Computed values

trigonal Hf2SnVSe8 in No. 156
functional: MS1
net magnetic moment μ: 0.09 Bohr magnetons per atom

SrPb4S5 in Immm
functional: HSE06
hole effective mass (harmonic mean over directions): 0.223 m_0
Hill shear modulus: 31.16 GPa
Young's modulus E in the Hill approximation: 78.89 GPa
ω_max(Γ) of the simulation cell: 239.4 cm⁻¹
Poisson's ratio from the Hill-averaged bulk and shear moduli: 0.266
polycrystalline P-wave velocity: 3.827 km s⁻¹

Ti2NbMoAl4 in Pmmm
functional: r2SCAN
DOS within ~0.2 eV of EF: 0.503 states/eV per atom

YGaO3 in R-3c, on the lattice of LaGaO3
functional: r2SCAN
avg. NN distance rNN: 2.061 Å
mean distance d_avg of the 3 nearest atoms from the Y site: 2.242 Å

monoclinic In2Ga2AlAs2P3 in No. 8
functional: PBEsol
bulk elastic modulus: 71 GPa

trigonal Hf3SSe2Te3 in No. 156, -4.5% biaxial strain in the (0001) plane
functional: rev-vdW-DF2
DOS within ~0.2 eV of EF: 0.271 states/eV per atom

orthorhombic ordered Cd0.5Zn0.5S in No. 31
functional: SevenNet-l3i5 (machine-learned potential)
remark: without LO-TO splitting
ω_max(Γ): 296 cm⁻¹

Ca2PtN2 in I4/mmm
functional: r2SCAN
mean atomic volume: 16.0 Å3/atom

orthorhombic NbPt in No. 38
functional: r2SCAN
mass density: 14.41 g/cm^3
avg. NN distance rNN: 2.719 Å
unit cell dimension a: 4.671 Å
b lattice parameter: 8.330 Å
unit-cell edge length c: 5.117 Å
mean distance d_avg of the 12 nearest atoms from the Nb site: 2.885 Å

tetragonal Nb2SiP in No. 99
functional: rVV10
formation energy: -0.45 eV per atom

L12 FePd3 in No. 221, at 2.5 GPa
functional: HSE06
minimum optical phonon frequency ω_min at the Γ point (imaginary modes negative): 137.7 cm⁻¹

trigonal CaAl2C2 in No. 164
functional: r²SCAN+SOC
formation energy: -0.40 eV per atom

tetragonal AgIn2 in No. 129
functional: LDA
remark: doubtful: it includes the strain energy of another functional's geometry
formation energy: 0.02 eV per atom

AlPS4 in I-4, +1.5% biaxial strain in the (001) plane
functional: OFR2
theoretical band gap: 2.38 eV

monoclinic Ca2Ge2PAs3 in No. 5
functional: HSE06
theoretical band gap: 1.21 eV

orthorhombic KAu2 in No. 74
functional: SOGGA
formation energy: -0.03 eV per atom

rhombohedral FeSi in No. 166
functional: PBEsol
C33: 400.4 GPa
C44: 143.2 GPa
Poisson's ratio from the Hill-averaged bulk and shear moduli: 0.293
polycrystalline P-wave velocity: 7.893 km s⁻¹
speed of sound (shear waves, polycrystal): 4.271 km s⁻¹
θD^el: 654.2 K
lab value: FeSi (P213): Debye temperature = 520 K

trigonal CdZn5S5Se in No. 156
functional: r2SCAN
formation energy: -0.92 eV per atom

MgHgZn3S5 in R3m
functional: r2SCAN
mean atomic volume: 21.4 Å3/atom

V3Re in Cmmm
functional: PBEsol
DOS within ~0.4 eV of EF: 0.884 states/eV per atom

Mn2CoSn in F-43m, -2.4% uniaxial strain along [111]
functional: PBEsol+SOC
net magnetic moment μ: 1.90 Bohr magnetons per atom
lab value: unstrained Mn2CoSn (F-43m): saturation moment per atom = 0.745 μB (polycrystal, 5 K, SQUID)

monoclinic AlGa2P2Sb in No. 8, +1% biaxial strain in the (100) plane
functional: PBEsol
minimum optical phonon frequency ω_min at the Γ point (imaginary modes negative): 70.93 cm⁻¹

BaCaAg2Te2F2 in P4mm, at 2 GPa
functional: r2SCAN
mean atomic volume: 22.2 Å3/atom

tetragonal PbB2Se4 in No. 97
functional: B3LYP
theoretical Eg^dir: 3.205 eV

tetragonal VAu in No. 129, on the lattice of TiAu
functional: PBEsol
net magnetic moment μ: 0.32 Bohr magnetons per atom

FePb2 in P42/mnm
functional: rVV10
remark: not the ground state
DOS within ~0.2 eV of EF: 1.263 states/eV per atom
degree of spin polarisation around EF: -58.87 %
maximum local spin moment: 1.840 Bohr magnetons

YCuOSe in P4/nmm, at 2.5 GPa
functional: DD-PBE0
theoretical Eg^dir: 2.442 eV
lab value: YCuOSe (P4/nmm) at ambient pressure: optical gap = 2.58 eV (polycrystal, bulk sample)

rhombohedral CaNiF6 in No. 148
functional: r²SCAN+rVV10
theoretical band gap: 2.36 eV

orthorhombic Cu2CdGeS2Se2 in No. 42
functional: HISS+SOC
theoretical band gap: 1.80 eV

cubic Sc3CuO in No. 221
functional: vdW-DF-C09
mean atomic volume: 15.7 Å3/atom

triclinic NaCuHgSnSSe3 in No. 1
functional: HSE06
theoretical band gap: 0.88 eV

rhombohedral SnSb2Te4 in No. 166, -1.2% biaxial strain in the (0001) plane
functional: r²SCAN+rVV10
remark: without LO-TO splitting
ω_max(Γ): 173 cm⁻¹
lab value: unstrained SnSb2Te4 (rhombohedral septuple-layer, R-3m): highest zone-centre phonon = 162.4 cm⁻¹ (single crystal, 300 K, Raman)